Simulation summary

Task: estimate the GGA-PBE result for Nb2CS MAX phase.
Answer: volume 13.8 Å³/atom

Q: What does r2SCAN+rVV10 give for Cu2GeTe3 in Imm2?
A: The volume is 26.4 Å³/atom.

Task: estimate the r2SCAN meta-GGA result for cobalt iron oxide (Co3Fe3O8) in No. 166.
Answer: volume 10.2 Å³/atom

Q: What does r2SCAN meta-GGA give for sodium lithium sulfide (NaLiS) in No. 129?
A: The volume is 17.4 Å³/atom.

Task: estimate the r2SCAN+U result for nickel tungsten oxide (NiWO4) in No. 63.
Answer: volume 12.8 Å³/atom
In experiments on NiWO4 (P2/c), the volume is 10.65 Å³/atom (diffraction).

Q: What does r2SCAN+rVV10 give for CaCl2-type CaBr2 in Pnnm?
A: The volume is 32.1 Å³/atom.
Measurements on CaBr2 (Pnnm) find a volume of 32.74 Å³/atom (diffraction).

Q: What does r2SCAN+rVV10 give for KCuThTe3 in Cmcm?
A: The volume is 32.6 Å³/atom.

Task: estimate the r2SCAN+U result for potassium nickel fluoride (KNi2F6) in No. 123.
Answer: volume 12.9 Å³/atom

Q: What does HSE06 hybrid DFT give for α-RbAlF4 in No. 127?
A: The volume is 14.1 Å³/atom.
As measured, RbAlF4 (P4/mbm) has a volume of 13.74 Å³/atom (diffraction).

Q: What does r2SCAN meta-GGA give for EuYIF4 in P4/nmm?
A: The volume is 20.2 Å³/atom.

Q: What does PBE0 give for tetragonal CsAuBr3?
A: The volume is 37.1 Å³/atom.

Q: What does r2SCAN+U+rVV10 give for VTcBr2Cl4 in No. 8?
A: The volume is 25.4 Å³/atom.

Task: estimate the r2SCAN meta-GGA result for BaLa2Zn3Sn3 in P63/mmc.
Answer: volume 28.1 Å³/atom

Task: estimate the r2SCAN+rVV10 result for cesium iodide (CsI3) in No. 62.
Answer: volume 46.5 Å³/atom
Experiment gives it a volume of 47.45 Å³/atom (diffraction).

Q: What does r2SCAN meta-GGA give for Be2B9N9 in No. 160?
A: The volume is 6.4 Å³/atom.

Task: estimate the r2SCAN meta-GGA result for LuMg3N3 in P63/mmc.
Answer: volume 12.7 Å³/atom